Calculated properties

HSE06 run on MnPt4Co3Ni (space group Imm2) finished: net magnetic moment = 1.32 μB per atom
HISS run on MgNbCo2 (110) (space group Fm-3m), 10.6-Å-thick slab finished: net magnetic moment = 0.51 μB per atom
r2SCAN+rVV10 run on FeTi2Si2 (space group P4/mbm) finished: net magnetic moment = 0.38 μB per atom
PBEsol run on Ba3RuO5 (space group Immm) finished: net magnetic moment = 0.09 μB per atom
LDA run on Ir2NiO6 (100) (space group P4_2/mnm), 6.6-Å-thick slab finished: net magnetic moment = 0.13 μB per atom
HSE06 run on LiFeSi2O6 pyroxene (110) (space group C2/c), 12.6-Å-thick slab (remark: not the ground state) finished: net magnetic moment = 0.50 μB per atom
optPBE-vdW run on TaRhCoZn (110) (space group F-43m), 8.5-Å-thick slab finished: net magnetic moment = 0.00 μB per atom
BEEF-vdW run on TaTiCo6 (space group Pmm2) finished: net magnetic moment = 0.70 μB per atom
HSE06 run on PtCu2, slab cut parallel to the (001) plane, t ≈ 11 Å, outermost Cu atoms replaced with Fe finished: net magnetic moment = 0.66 μB per atom
PBEsol run on CrIr4, slab cut parallel to the (110) plane, t_film ≈ 8 Å, surface ∥ parent {210}_cubic, outermost Ir → Au finished: net magnetic moment = 0.35 μB per atom
HSE06 run on Co2V2O7 (space group C2/m), (010) surface, 12.7 Å film finished: net magnetic moment = 0.55 μB per atom
r2SCAN run on ScCoCuIn (110) (space group F-43m), 4.4-Å-thick slab finished: net magnetic moment = 0.02 μB per atom
HSE06 run on Nb4VSn2 (space group R-3m) finished: net magnetic moment = 0.18 μB per atom
r2SCAN run on Ir3CoSi2 (110) (space group Pmc2_1), 10.4-Å-thick slab finished: net magnetic moment = 0.28 μB per atom
HSE06 run on FePd4Ni7 (space group P2/m) finished: net magnetic moment = 0.90 μB per atom
r2SCAN run on Co2Pt (100) (space group Pnma), 5.1-Å-thick slab finished: net magnetic moment = 1.50 μB per atom
r2SCAN run on orthorhombic Co2Si (110), 4.4-Å-thick slab finished: net magnetic moment = 0.89 μB per atom
r2SCAN run on CaMnFeSi2 (space group I-4m2) finished: net magnetic moment = 0.79 μB per atom
HISS run on Co3Pt4Cu (space group P4/mmm), (110) surface, 7.6 Å film (remark: doubtful: the cells may be in different spin or electronic states, so their differences needn't come from the stated change) finished: net magnetic moment = 1.07 μB per atom
r2SCAN run on Fe5PtPdNi3 (space group Amm2), (010) surface, 5.4 Å film finished: net magnetic moment = 1.82 μB per atom
PBEsol run on Fe3Ni2 (space group Pmna) finished: net magnetic moment = 1.77 μB per atom [experiment: Fe0.6Ni0.4 (alloy, Fm-3m): saturation moment per atom = 1.673 μB (5 K, SQUID magnetometry)]
TASK run on TiVO4 (010) (space group P2_1/m), 3.7-Å-thick slab finished: net magnetic moment = 0.17 μB per atom
r2SCAN+rVV10 run on MnSbTe (space group P3m1), sheet, 1 layer finished: net magnetic moment = 1.01 μB per atom
r2SCAN run on SrCrMn2F8 (100) (space group Cmmm), 7.0-Å-thick slab (remark: not the ground state) finished: net magnetic moment = 1.17 μB per atom